Y-Pd-Tl compound YPd<sub>2</sub>Tl in Fm-3m, no. 225 by r2SCAN → atomic volume 20 A^3/atom
Ba<sub>2</sub>Mn<sub>2</sub>CuAlAs<sub>4</sub> in P-4m2, no. 115 by r2SCAN → theoretical band gap 0.2 eV
potassium lithium titanium oxide KLi<sub>3</sub>TiO<sub>4</sub> in Fmm2, no. 42 by r2SCANh → theoretical band gap 5.7 eV
sodium osmium tantalum oxide Na<sub>2</sub>OsTaO<sub>6</sub> in P2<sub>1</sub>/c, no. 14 by r2SCAN+rVV10 → magnetic moment 0.0 Bohr magnetons per atom
K3VO4 in I-42m by r2SCAN → atomic volume 19 A^3/atom [measured: volume = 17.82 Å³/atom (diffraction)]
Li<sub>5</sub>BO<sub>4</sub> in Cmcm, no. 63 by HSE06 → theoretical direct gap E<sub>g</sub>^dir 7.53 eV
Rb2CoCl5 in P4/mmm by r2SCAN+U+rVV10 → magnetic moment 0.0 Bohr magnetons per atom
titanium vanadium aluminum nitride TiVAlN in P-3m1, no. 164 by r2SCAN → magnetic moment 0.0 Bohr magnetons per atom
zinc manganese oxide Zn<sub>2</sub>MnO<sub>3</sub> in Cmc2<sub>1</sub>, no. 36 by r2SCAN → atomic volume 12 A^3/atom
KTiI3 in Cmcm by PBE → atomic volume 39 A^3/atom
Rb2AuRhCl6 in Fm-3m by r2SCAN → atomic volume 25 A^3/atom
Ni3C14Te6 in P-3 by r2SCAN+rVV10 → formation energy -0.1 eV atom⁻¹
Sc2CF2 MXene in P-3m1 by PBE → density ρ 3.35 g/cm³, crystal binding energy relative to isolated atoms 6.13 eV atom⁻¹
FeScIrO6 in P3 by r2SCAN+U → theoretical direct gap E<sub>g</sub>^dir 0.42 eV
Sr(ClO<sub>4</sub>)<sub>2</sub> (strontium perchlorate) in I-4, no. 82 by r2SCAN → density ρ 3.06 g/cm³, energy above the convex hull of competing phases 107 meV/atom, crystal binding energy relative to isolated atoms 3.16 eV atom⁻¹ [measured: Sr(ClO4)2 (phase not stated): density = 3 g/cm³ (298 K)]
strontium chromium vanadium oxide Sr<sub>2</sub>CrVO<sub>6</sub> in P6<sub>3</sub>mc, no. 186 by r2SCAN+U → magnetic moment 0.0 Bohr magnetons per atom